Calculated properties

Compound	Symmetry	System	lab value	Functional	Remark	Result
Ba3Sc4O9	R3, no. 146	on the lattice of Ba3Y4O9	-	PBEsol	-	mean nearest-neighbour (NN) spacing 2.239 Å; ⟨d_NN⟩ (Sc site, 6-fold coordination) 2.241 Å
Ti4NbMo3C4	R3m, no. 160	-	-	PET-MAD-S 1.6 (machine-learned potential)	without LO-TO splitting	top zone-centre optical mode 737 1/cm
SrPdH4	Immm	-	-	HSEsol	-	mean atomic volume 12 Å^3/atom
AgCu2Sn2	P-6m2, no. 187	-	-	MS2	doubtful: it includes the strain energy of another functional's geometry	formation energy per atom 0.2 eV atom⁻¹
HfTaN	Cmmm	-	-	HISS	-	mean atomic volume 14 Å^3/atom
BaRu2Sn	R-3m, no. 166	-	-	MACE-MPA-0 (machine-learned potential)	-	formation energy per atom 0.0 eV atom⁻¹
RbC	P-62m, no. 189	on the lattice of CsC	-	PBEsol	-	lowest optical phonon frequency at Γ (imaginary shown as negative) 29.31 1/cm; average ε_∞ 2.710; static refractive index n(0) averaged over directions 1.646; birefringence n_∥ − n_⊥ relative to the optic axis 0.087
BeAg2GeS4	I-4	-	-	mBEEF	-	mean atomic volume 20 Å^3/atom
CsBeSb	P-6m2	-	-	PBEsol	-	elastic stiffness coefficient c13 7.15 GPa; elastic stiffness coefficient c33 56.98 GPa; elastic stiffness coefficient c44 14.31 GPa; ν_VRH 0.217; speed of sound (longitudinal, polycrystalline) 3.596 km s⁻¹; transverse elastic wave velocity in the polycrystal 2.163 km s⁻¹
Zr4RuRh	P4/mmm, no. 123	-	-	WC	-	mean atomic volume 19 Å^3/atom
bct Si	I4/mmm	at 2 GPa	Si (Fd-3m) at ambient pressure: volume 20.02 Å³/atom (298 K, diffraction)	SCC-DFTB (tight binding)	-	mean atomic volume 21 Å^3/atom
boron monoselenide	R3m, no. 160	on the lattice of BS	-	GW (G0W0 from r2SCAN)	-	computed minimum direct band gap 4.838 eV
hexagonal zinc metatitanate	-	-	-	SevenNet-0 (machine-learned potential)	without LO-TO splitting	top zone-centre optical mode 672 1/cm
ZnCdHgAsI3	Pm, no. 6	-	-	PBEsol	-	formation energy per atom -0.5 eV atom⁻¹
TaZrC	P31m, no. 157	on the lattice of TaNbC	-	r²SCAN	-	mean nearest-neighbour (NN) spacing 2.165 Å; ⟨d_NN⟩ (Zr site, 3-fold coordination) 2.242 Å
MoNi2Cu	P4/mmm, no. 123	-	-	r²SCAN	-	phonon-limited in-plane resistivity ρ_ab at 300 K 11.71 micro-ohm cm; ρ_ph(300 K) along c 10.12 micro-ohm cm; λ_ep 0.364; 300 K electron mean free path 9.733 nm
Nb2PtPd3	Pmm2	-	-	PET-OMAD-S (machine-learned potential)	-	formation energy per atom -0.5 eV atom⁻¹
Y3Si2	R-3m, no. 166	-	-	HSE06+D3(BJ)	-	formation energy per atom -0.4 eV atom⁻¹
Cd5Hg2S6Se	Imm2, no. 44	-1% uniaxial strain along [100]	-	PET-OMat-S (machine-learned potential)	-	strain energy 0.377 meV per atom; σ_uniaxial (tensile > 0) -0.464 GPa
HfZrV10	C2/m	+0.8% biaxial strain in the (001) plane	-	r2SCAN+SOC	-	density of states N(E) averaged over approximately E_F ± 0.4 eV 1.559 states/eV per atom
α-TiAu	-	-	-	r²SCAN	-	formation energy per atom -0.5 eV atom⁻¹
Cs2MoOBr5	I4mm, no. 107	-	-	r²SCAN	-	maximum local spin moment 0.475 μ_B
CsKTeBr4I2	I-4m2, no. 119	-	-	LAK	-	formation energy per atom -1.2 eV atom⁻¹
La2CrMoO8	C2, no. 5	+2% uniaxial strain along [001]	-	SevenNet-0 (machine-learned potential)	without LO-TO splitting	top zone-centre optical mode 796 1/cm